| crystal | space group | case | theory | remark | result | observed |
|---|---|---|---|---|---|---|
| GaIn2Li4As | R-3m | +1.6% uniaxial strain along [11-20] | PBEsol | - | density of states within about 0.2 eV of the Fermi level 0.285 states/eV per atom; energy relative to the unstrained cell 0.558 meV/atom; uniaxial stress, positive in tension 0.631 GPa | - |
| Al3GaO6 | R-3 | +3% uniaxial strain along [0001] | PBEsol | - | lattice constant a 4.829 Å; lattice constant c 14.32 Å; density 4.248 g/cm³; mean distance to the nearest neighbour 1.875 Å; shortest distance from O to its first shell of neighbours 1.850 Å; longest distance from O to its first shell of neighbours 2.031 Å | - |
| Pb4S3Se | Cmmm | +1.5% biaxial strain in the (001) plane | PBE | - | energy relative to the unstrained cell 3.643 meV/atom; mean in-plane stress, positive in tension 1.369 GPa | - |
| GeO2 | C2/c | +0.5% biaxial strain in the (001) plane | PET-OMAD-S (machine-learned potential) | - | volume 16.0 Å³/atom | unstrained GeO2 (P42/mnm): volume = 9.23 Å³/atom (diffraction) |
| Zn3Cd3SnSe7 | R3m | - | PBEsol | - | density 5.419 g/cm³; mean distance to the nearest neighbour 2.529 Å; lattice constant a 4.133 Å; lattice constant c 74.87 Å; mean distance from the Sn site to its 4 nearest neighbours 2.869 Å | - |
| Ga5P3Sb2 | R3m | - | PBEsol | - | energy of formation -0.22 eV/atom | - |
| Ga5NP2As2 | R3m | - | MACE-MPA-0 (machine-learned potential) | - | volume 20.1 Å³/atom | - |
| WSeTe | P-6m2 | +1% biaxial strain in the (0001) plane | rev-vdW-DF2 | doubtful | calculated band gap 0.53 eV | - |
| MoS2 | - | nanosheet, +2.4% biaxial strain in its plane | PBEsol | - | mean electron mass 0.40 m_e | - |
| KSrVO4 | Pnma | +1.5% biaxial strain in the (100) plane | PET-OMAD-S (machine-learned potential) | - | volume 15.5 Å³/atom | unstrained KSrVO4 (Pnma): volume = 15.30 Å³/atom (diffraction) |
| Fe5Pt2Ni3 | P2/m | - | r2SCAN | - | density of states within about 0.2 eV of the Fermi level 0.592 states/eV per atom; spin polarisation near the Fermi level -51.42 %; largest spin moment on one atom 2.998 μB | - |
| BaSrZr2O6 | P4/mmm | +3.6% biaxial strain in the (001) plane, other dimensions held | r2SCAN | - | energy relative to the unstrained cell 42.15 meV/atom; mean in-plane stress, positive in tension 12.04 GPa | - |
| Fe2GaO4 | Imma | -0.5% biaxial strain in the (100) plane | PBEsol | - | longest distance from O to its first shell of neighbours 2.036 Å; strain normal to the (100) plane 0.579 % | - |
| Ag3Au3Sb2 | Pmm2 | - | PET-MAD-S 1.6 (machine-learned potential) | doubtful: it relaxed to a cell whose proportions differ from the given one's by over 8%; without LO-TO splitting | top optical phonon 149 cm-1 | - |
| wurtzite AlAs | P63mc | +3% shear strain between [0001] and [11-20] | PBEsol | - | calculated smallest direct gap 1.641 eV | unstrained AlAs (F-43m): smallest direct gap = 3.13 eV (Γ point) |
| ZnCd3S2Se2 | Pm | +1.5% uniaxial strain along [010], other dimensions held | PBE | - | mean electron mass 0.09 m_e | - |
| Au2PbPSb | Amm2 | - | SevenNet-0 (machine-learned potential) | - | volume 26.5 Å³/atom | - |
| VTe2 | - | nanosheet | LDA | - | work function 4.86 eV | - |
| Pd6FeMn | P4/mmm | - | rSCAN | - | net moment 1.15 μB/atom | - |
| ZnCd2I6 | P-3m1 | - | PBE+D3(BJ) | - | calculated band gap 1.76 eV | - |
| SnHf2Sr3O9 | P-3m1 | +0.8% biaxial strain in the (0001) plane | PBEsol | - | energy relative to the unstrained cell 1.482 meV/atom; mean in-plane stress, positive in tension 2.380 GPa | - |
| GaAuO2 | P4mm | - | LDA | - | mean Fermi velocity 2.237 10⁵ m/s | - |
| Th2Ge | I4/mcm | - | PBEsol | without LO-TO splitting | top optical phonon 173 cm-1 | - |
| PbAu4P10 | R3m | - | PBEsol | - | density 7.157 g/cm³; mean distance to the nearest neighbour 2.288 Å; lattice constant a 7.542 Å; lattice constant c 18.44 Å; mean distance from the Au site to its first shell of neighbours 2.371 Å | - |
| MoWS3Se | P3m1 | -1.2% biaxial strain in the (0001) plane | GW (G0W0@PBE) | - | calculated smallest direct gap 2.104 eV | - |
| ZrSnSiO6 | P2 | - | PBE | - | volume 20.7 Å³/atom | - |
| HfZr2NbO8 | P-4m2 | +1.5% biaxial strain in the (001) plane, other dimensions held | PBE | - | calculated band gap 0.00 eV | - |
| Ta3Nb3C2N4 | Pm | -0.5% biaxial strain in the (010) plane | PBE | - | calculated band gap 0.00 eV | - |
| β-V2Zn2O7 | C2/m | -1.2% uniaxial strain along [100] | r2SCAN | - | longest distance from V to its first shell of neighbours 1.760 Å; mean transverse strain 0.405 % | - |
| Ni2PtRu | R-3m | - | PET-OMat-S (machine-learned potential) | - | volume 12.9 Å³/atom | - |
| HfNb2CN2 | P3m1 | +3% biaxial strain in the (0001) plane | LDA | - | strain normal to the (0001) plane -2.671 % | - |
| Li2NbSbO6 | R3 | - | PBEsol | - | energy of formation -2.10 eV/atom | - |